First-principles data

| crystal | space group | case | experiment | method | remark | highest phonon wavenumber at q = 0 (without LO–TO splitting) [cm-1] |
|---|---|---|---|---|---|---|
| KTaO3 | Pm-3m, no. 221 | +5.4% shear strain between [001] and [110] | unstrained KTaO3 (Pm-3m): highest zone-centre phonon = 546 cm⁻¹ (single crystal, 300 K, hyper-Raman scattering) | r2SCAN | without LO-TO splitting | 555 |
| NaYW2O8 | I-4, no. 82 | - | - | r2SCAN | without LO-TO splitting | 924 |
| L12 AgCu3 | Pm-3m | - | - | optB88-vdW | without LO-TO splitting | 208 |
| LaAu2Zn2 | I4/mmm, no. 139 | +1% uniaxial strain along [001] | - | MACE-MPA-0 (machine-learned potential) | without LO-TO splitting | 140 |
| NiAu2Si | I-4m2 | - | - | r2SCAN | without LO-TO splitting | 179 |
| LiAsF6 | Fm-3m, no. 225 | on the lattice of LiPF6 | unstrained LiAsF6 (R-3): highest zone-centre phonon = 712 cm⁻¹ (powder, infrared absorption) | HSE06 | without LO-TO splitting | 754 |
| Cu3Au-type TiIr3 | - | +1% biaxial strain in the (001) plane | - | SevenNet-0 (machine-learned potential) | without LO-TO splitting | 167 |
| ordered PtS0.5Se1.5 | Cm, no. 8 | at 6 GPa | - | r2SCAN+D3(BJ) | without LO-TO splitting | 326 |
| KF2 | I4/mmm, no. 139 | - | - | PBEsol | without LO-TO splitting | 431 |
| BaSrAu4Ag2Zn4 | C2/m, no. 12 | at 1.5 GPa | - | r2SCAN | without LO-TO splitting | 181 |
| hexagonal FeGe | - | -3.6% uniaxial strain along [1-100] | unstrained FeGe (cubic B20, P213): highest zone-centre phonon = 290 cm⁻¹ (single crystal, far-infrared reflectivity) | PET-OMat-S (machine-learned potential) | without LO-TO splitting | 332 |
| TiSi6C7 | R3m, no. 160 | - | - | PBEsol | without LO-TO splitting | 909 |
| ordered In0.6Al0.4As | Imm2, no. 44 | - | - | PET-MAD-S 1.6+D3(BJ) (machine-learned potential) | without LO-TO splitting | 353 |
| Mg2ZrO4 | C2/m, no. 12 | - | - | PBEsol+U | without LO-TO splitting | 705 |
| SnCuGe | F-43m, no. 216 | - | - | r2SCAN | without LO-TO splitting | 151 |
| ordered MgSe0.25Te0.75 | I-42m, no. 121 | -0.8% biaxial strain in the (001) plane | - | PBEsol | without LO-TO splitting | 295 |